First-principles data

According to DD-RSH-CAM, Li6NI3 (space group P-3m1) has a calculated minimum direct band gap of 3.720 eV. According to DFT-r2SCAN, ScInGa$_2$N$_4$ (space group P2/m) has a calculated minimum direct band gap of 1.369 eV. According to r2SCAN-L, MgAs$_2$O$_6$ (space group P$\bar{3}$1m) has a calculated minimum direct band gap of 3.390 eV. At the DFT (LDA) level, InAl4N5 (space group R-3m) shows a calculated minimum direct band gap of 3.461 eV. In experiments on Al0.8In0.2N (alloy, P63mc), the band gap is 4.24 eV (film, along c, 300 K, spectroscopic ellipsometry).